Computed values

[DFT (r2SCAN)] Fe-Pd compound FePd3 (space group I4/mmm, tetragonal): formation energy = -0.15 eV atom⁻¹; vs experiment: FePd3 (Pm-3m): formation enthalpy = -63.99 kJ/mol, or -0.1658 eV/atom (high-temperature direct synthesis calorimetry)
[DFT (r2SCAN)] RuCsSiO5 (space group P4/nmm, tetragonal): formation energy = -1.88 eV atom⁻¹
[DFT (r2SCAN)] CoNiGe (space group P63/mmc): formation energy = -0.07 eV atom⁻¹
[DFT (r2SCAN)] LuTe (lutetium telluride) (space group P-6m2, hexagonal): formation energy = -1.30 eV atom⁻¹